Calculated properties

Task: estimate the PBEsol+D3(BJ) result for AlSrSiH (P3m1, No. 156) (-1.5% isotropic strain within the (0001) plane).
Answer: atomic volume 17.3 Å3/atom

Q: What does GFN1-xTB (tight binding) give for wurtzite AgI (at 1 gigapascals) (remark: without LO-TO splitting)?
A: The highest-frequency Γ mode without LO–TO splitting is 151 cm-1.
In the lab, AgI (P63mc) shows a highest zone-centre phonon of 112 cm⁻¹ (nanostructure, Raman scattering).

Q: What does GGA-PBEsol give for antifluorite Na2O?
A: The atomic volume is 14.1 Å3/atom.
In the lab, it shows a volume of 14.25 Å³/atom (diffraction).

Task: estimate the HSE06@PBE result for 3C-GaP (+0.8% isotropic strain within the (001) plane).
Answer: calculated E_g (direct) 2.660 eV
Measurements on unstrained GaP (F-43m) find a smallest direct gap of 2.74 eV (gap at the Γ point).

Task: estimate the DFT-LDA result for YC2 (P6/mmm).
Answer: atomic volume 9.4 Å3/atom
As measured, YC2 (I4/mmm) has a volume of 13.95 Å³/atom (diffraction).

Task: estimate the PET-MAD-S 1.6 (machine-learned potential) result for ZnNaSb (P4/nmm, No. 129).
Answer: atomic volume 24.1 Å3/atom
As measured, it has a volume of 24.61 Å³/atom (diffraction).

Q: What does HSE give for B2 CsCl?
A: The calculated E_g (direct) is 6.626 eV.
When it is measured, the band gap is 8.3 eV.

Task: estimate the GGA-PBEsol result for CuTi (P3m1, No. 156) (remark: doubtful).
Answer: c lattice constant 8.546 angstrom

Task: estimate the GGA-PBEsol result for hexagonal LaCl3 (P63/m, No. 176) (-3% isotropic strain within the (0001) plane).
Answer: frequency of the lowest Γ-point optical mode (negative values denote imaginary frequencies) 83.14 cm-1, average κ_L at 300 K 2.777 W m-1 K-1, 300 K lattice thermal conductivity (LTC) transverse to the c axis 2.250 W m-1 K-1, lattice thermal conductivity in the c direction at 300 K 3.830 W m-1 K-1 and orientation-averaged phonon thermal conductivity at 300 K for isotopically pure material 2.801 W m-1 K-1

Task: estimate the GGA-PBEsol result for Mo (Im-3m, No. 229) (at 10 gigapascals).
Answer: N(E) within ~0.2 eV of E_F 0.611 states/eV per atom, mean Fermi velocity ⟨v_F⟩ 8.240 10⁵ m/s, direction-averaged Drude plasma frequency 9.212 eV and mean ρ_0 × λ over crystal directions 5.577 10⁻¹⁶ Ω m²
When Mo (Im-3m) is measured, the product of resistivity and mean free path is 6.2 10⁻¹⁶ Ω m² (film, 295 K, by Fuchs' model, Fuchs-Sondheimer fit of resistivity against thickness). When Mo (Im-3m) at ambient pressure is measured, the plasma energy is 5.78 eV (from infrared Drude fit, optical).

Q: What does GGA-PBEsol give for LiInSe2 (R-3m)?
A: The theoretical density is 5.502 g/cm^3, the nearest-neighbor distance averaged over all atoms is 2.758 angstrom, the lattice constant a is 3.897 angstrom, the c lattice constant is 19.26 angstrom and the average Li-site bond length (6 nearest neighbors) is 2.775 angstrom.
As measured, LiInSe2 (orthorhombic, Pna21) has a density of 4.47 g/cm³.

Q: What does DFT-LDA give for NiH (Fm-3m)?
A: The atomic volume is 6.0 Å3/atom.

Q: What does MS2 give for SiSn (P-6m2, No. 187)?
A: The calculated electronic band gap is 0.56 eV.

Q: What does DFT-LDA give for ZnAlRh2 (P4/mmm, No. 123)?
A: The atomic volume is 12.8 Å3/atom.

Q: What does PET-OMAD-S (machine-learned potential) give for rock-salt AgCl (Fm-3m)?
A: The atomic volume is 20.2 Å3/atom.
In experiments on AgCl (Fm-3m), the volume is 21.33 Å³/atom (diffraction).

Q: What does PET-OMAD-S (machine-learned potential) give for TlRbO2 (R-3m, No. 166)?
A: The G_H is 29.09 GPa, the E_Hill is 77.68 GPa, the elastic stiffness constant C11 is 122.7 GPa, the elastic stiffness constant C12 is 75.79 GPa, the elastic stiffness constant C13 is 45.91 GPa and the elastic stiffness constant C33 is 128.2 GPa.